First-principles data

When VZr2Se6 [#164] is calculated with rev-vdW-DF2, the E_form is -1.10 eV atom⁻¹. We ran LDA on ordered HgTe0.375Se0.25S0.375 [#99] and found that its density of states within about 0.4 eV of the Fermi energy is 0.447 states/eV per atom. When Pd3Cu3Sb2 [#166] (at 4 gigapascals) is calculated with r²SCAN, the calculated band gap is 0.00 eV. When orthorhombic calcium chloride [#58] ((010) biaxial strain, ε = -1.2%) is calculated with PET-OMAD-S (machine-learned potential), the cell volume per atom is 27.4 Å³/atom. In the lab, unstrained CaCl2 (Pnnm) shows a volume of 28.09 Å³/atom (diffraction). When AuTeI [#14] is calculated with r2SCAN+D3(BJ), the cell volume per atom is 33.0 Å³/atom. In experiments on it, the volume is 32.36 Å³/atom (diffraction). When ordered Sn0.2Ge0.6Si0.2 [#160] is calculated with PBE, the density of states within about 0.2 eV of the Fermi energy is 0.052 states/eV per atom. When TiSn2S3Se3 [#156] ((0001) biaxial strain, ε = +1.6%) is calculated with PBE+D3(BJ) (remark: doubtful: the gap is so narrow that the bands may be inverted), the directionally averaged hole effective mass (harmonic mean) is 0.692 m_e. When BaMg2Al2 [#8] is calculated with PET-OMat-S (machine-learned potential), the cell volume per atom is 27.8 Å³/atom. When moissanite-6H (silicon carbide) (relaxed from P63mc polymorph 1) is calculated with PBEsol, the E_form is -0.27 eV atom⁻¹. Experiment gives it a formation enthalpy of -0.338 eV/atom (6H, 298 K). When TiV2NbO8 [#12] (+2.4% biaxial (010) strain at constant perpendicular cell length) is calculated with PBEsol, the net magnetization is 0.25 μB/atom. When Ti2SnO6 [#21] is calculated with RPBE, the E_form is -2.38 eV atom⁻¹. We ran PBE+D3(BJ) on ScTaCl8 [#3] (+2% biaxial (001) strain at constant perpendicular cell length) and found that its strain energy Es is 2.225 meV per atom and its average in-plane stress (σxx + σyy)/2 (tensile > 0) is 0.622 GPa.